Computed values

Formula & Space group & System & Theory & Result & observed \\
\hline
Co2Al5 & P63/mmc & +3% biaxial strain in the (0001) plane & GGA-PBEsol & V/N 14.1 Å^3/atom & unstrained Co2Al5 (P63/mmc): volume 13.67 Å³/atom (diffraction) \\
RuIrNiCu & Pmm2, orthorhombic & uniaxially strained by -0.5% along [100] & GGA-PBE & largest Ni–ligand distance in the first coordination shell 2.684 Å & - \\
Ga$_{4}$SeS$_{3}$ & P3m1, trigonal & (0001) in-plane biaxial strain of +0.75% & PBE0@PBE & calculated smallest direct gap 2.671 eV & - \\
Ga$_{5}$PAs$_{4}$ & I$\bar{4}$, tetragonal & (001) in-plane biaxial strain of +0.75% & GGA-PBE & strain component in the direction normal to (001) -0.635 % & - \\